| Compound | Space group | Case | measured | Theory | Result |
|---|---|---|---|---|---|
| hexagonal AuAlS2 | P63/mmc | - | - | DFT (PBE) | calculated E_gap 1.65 eV |
| Sr2TiSnO6 | I4/m | at 8 GPa | - | DFT (PBE) | atomic volume 12.4 Å³/atom |
| rhombohedral scandium aluminate | R3m | - | ScAlO3 (Pnma): volume 9.30 Å³/atom (293 K, diffraction) | rev-vdW-DF2 | atomic volume 10.5 Å³/atom |
| Ge6O | P-31m | at 20 GPa | - | DFT (PBEsol) | atomic volume 14.3 Å³/atom |